Computed values

Formula & Space group & Theory & Volume [Å³ per atom] & observed \\
\hline
cerussite (PbCO3) & Pnma & vdW-DF3-opt2 & 13.5 & volume = 13.50 Å³/atom (diffraction) \\
Ba5In4Te4S7 & Imm2 & RPBE & 34.6 & volume = 31.43 Å³/atom (293 K, diffraction) \\
Ni3Ti-type HfPd$_3$ & - & rev-vdW-DF2 & 15.8 & volume = 15.57 Å³/atom (diffraction) \\
Y5Sn3 & P63/mcm & rVV10 & 28.9 & volume = 28.03 Å³/atom (diffraction) \\